DFT results

[DD-r2SCANH] tetragonal Ba2F2BrI (P4mm), neutral fluorine vacancy, 24-atom cell: computed width of the largest electronic gap close to EF = 3.717 eV, computed occupied-unoccupied gap = 2.501 eV, total spin magnetic moment of the cell = 1 Bohr magnetons, maximum spin magnetic moment on a single atom = 0.039 Bohr magnetons
[HISS] rhombohedral BaCoF6 (R-3m), neutral fluorine vacancy, 32-atom cell (remark: doubtful): computed width of the largest electronic gap close to EF = 2.184 eV
[r2SCAN+D4] BeZn3SeTe3 (Cm): computed width of the largest electronic gap close to EF = 1.577 eV, computed occupied-unoccupied gap = 1.577 eV
[HSE06] Ga2Se5 (I4/m): computed width of the largest electronic gap close to EF = 2.325 eV, computed occupied-unoccupied gap = 2.325 eV
[HSE06] triclinic ordered Mg0.4Cd0.2Zn0.4Te (P1), zinc-site mercury (site 1 of 2), 1 in 6: computed width of the largest electronic gap close to EF = 1.973 eV, computed occupied-unoccupied gap = 1.973 eV
[PBE0+SOC] monoclinic ordered AgInSe1.5Te0.5 (C2): computed width of the largest electronic gap close to EF = 1.496 eV, computed occupied-unoccupied gap = 1.496 eV
[HSE06] tetragonal scheelite BiVO4, vanadium-site ruthenium, 1 in 4 (remark: doubtful: the moment doesn't fit the electron count, so bands are partly filled on this k-mesh): computed width of the largest electronic gap close to EF = 0.912 eV, computed occupied-unoccupied gap = 0.000 eV, total spin magnetic moment of the cell = 2 Bohr magnetons, maximum spin magnetic moment on a single atom = 1.405 Bohr magnetons
[HSE06] rhombohedral MgZrO3 (R-3), magnesium-site gallium, 1 in 8: computed width of the largest electronic gap close to EF = 5.625 eV, computed occupied-unoccupied gap = 0.000 eV
[PBEsol] monoclinic ordered Cd0.5Zn0.5S (Cm), cadmium-site bismuth (site 1 of 2), 1 in 8: computed width of the largest electronic gap close to EF = 1.373 eV, computed occupied-unoccupied gap = 0.000 eV
[PBEsol] tetragonal LaVO4 (I4_1/amd), lanthanum-site yttrium, 1 in 8: computed width of the largest electronic gap close to EF = 3.019 eV, computed occupied-unoccupied gap = 3.019 eV [lab value: LaVO4 (P21/c): optical gap = 3.4 eV (roughly, from a Tauc plot that assumes an indirect gap, at room temperature, by diffuse reflectance, on a polycrystal)]
[PBEsol] tetragonal Ga2S2Te (I4_1md), gallium-site sodium, 1 in 16: computed width of the largest electronic gap close to EF = 0.916 eV, computed occupied-unoccupied gap = 0.916 eV
[r2SCAN] HgZn3S4 (Pmn21), Bi substituting for S (site 2 of 3), 1 in 16 (remark: doubtful): computed width of the largest electronic gap close to EF = 0.610 eV